Task: estimate the HSE06 result for trigonal In3AsSb2 [P3m1].
Answer: volume 32.9 Å³ per atom

Q: What does PBEsol+D3 give for tetragonal Ba2ZnTe2F2 [P-4m2]?
A: The volume is 25.7 Å³ per atom.

Task: estimate the r2SCAN result for tetragonal TlAgSe [P4/nmm].
Answer: volume 25.8 Å³ per atom
Experimentally, TlAgSe (Pnma) has a volume of 25.11 Å³/atom (diffraction).

Q: What does HSE06 give for BaIn5 [P6/mmm]?
A: The volume is 29.7 Å³ per atom.